formula & space group & system & functional & average volume per atom [Å³/atom] & experimental value \\
\hline
B2 MgAg & Pm-3m & - & PBE+D3(BJ) & 17 & volume 16.85 Å³/atom (diffraction) \\
GaB$_2$As$_2$Sb & I-4m2, #119 & - & PET-OMat-S (machine-learned potential) & 19 & - \\
fluorite TiO$_2$ & - & - & GFN1-xTB (tight binding) & 9 & TiO2 (P42/mnm): volume 10.41 Å³/atom (diffraction) \\
3C-SiC & F-43m, #216 & +3% biaxial strain parallel to (110) & PET-OMat-S (machine-learned potential) & 11 & unstrained SiC (F-43m): volume 10.35 Å³/atom (diffraction) \\
tetragonal SrC$_2$ & - & -1% strain applied along the [110] axis & PBE & 19 & unstrained SrC2 (I4/mmm): volume 19.09 Å³/atom (diffraction) \\
zinc-blende BP & F-43m, #216 & -1.5% biaxial strain parallel to (111) & PBE+D3(BJ) & 11 & unstrained BP (F-43m): volume 11.68 Å³/atom (diffraction) \\
VTaSi$_2$ & P-6m2, #187 & - & PBEsol & 19 & - \\
monoclinic ZrO$_2$ & P2$_1$/c, #14 & at p = 12 GPa & PET-OMAD-S (machine-learned potential) & 11 & ZrO2 (P21/c) at ambient pressure: volume 11.74 Å³/atom (diffraction) \\
CaF2-type PtGa$_2$ & - & at p = 2 GPa & PBEsol & 17 & PtGa2 (Fm-3m) at ambient pressure: volume 17.21 Å³/atom (diffraction) \\
B$_2$PSb & P-4m2, #115 & at p = 8 GPa & PET-OMat-S (machine-learned potential) & 14 & - \\
CuAu-ordered Ga$_{0.5}$Al$_{0.5}$As & P-4m2, #115 & +1.2% biaxial strain parallel to (110) & rev-vdW-DF2 & 24 & - \\
stishovite (SiO2) & P42/mnm & - & BKS (force field) & 8 & volume 7.77 Å³/atom (diffraction) \\
hawleyite (CdS) & - & at p = 4 GPa & PBE & 24 & CdS (F-43m) at ambient pressure: volume 24.81 Å³/atom (diffraction) \\
fcc Cu & - & - & PBEsol & 11 & volume 11.81 Å³/atom (diffraction) \\
antifluorite Be$_2$B & - & - & PBE & 8 & volume 8.49 Å³/atom (diffraction) \\
tetragonal ZrH$_2$ & - & at p = 10 GPa & PBEsol & 8 & ZrH2 (I4/mmm) at ambient pressure: volume 9.13 Å³/atom (diffraction) \\
ordered Ge$_{0.5}$Si$_{0.5}$C & P-4m2, #115 & +1% strain applied along the [001] axis & PET-MAD-S 1.6 (machine-learned potential) & 11 & - \\
beta-Sn & I41/amd & - & PW91 & 28 & volume 27.05 Å³/atom (diffraction) \\
NbMoN$_2$ & Imm2, #44 & - & PET-MAD-S 1.6 (machine-learned potential) & 10 & - \\
L12 ScAl$_3$ & - & - & LDA & 16 & - \\
B1 LiCl & - & - & PBE & 17 & volume 17.00 Å³/atom (diffraction) \\
KNa$_2$CuO$_2$ & I4mm, #107 & at p = 8 GPa & LDA & 14 & - \\
NaAlGe & P4/nmm, #129 & - & r2SCAN & 21 & volume 21.46 Å³/atom (diffraction) \\
delta-WC & - & +3% biaxial strain parallel to (0001) & SevenNet-0 (machine-learned potential) & 11 & unstrained WC (P-6m2): volume 10.38 Å³/atom (300 K, diffraction) \\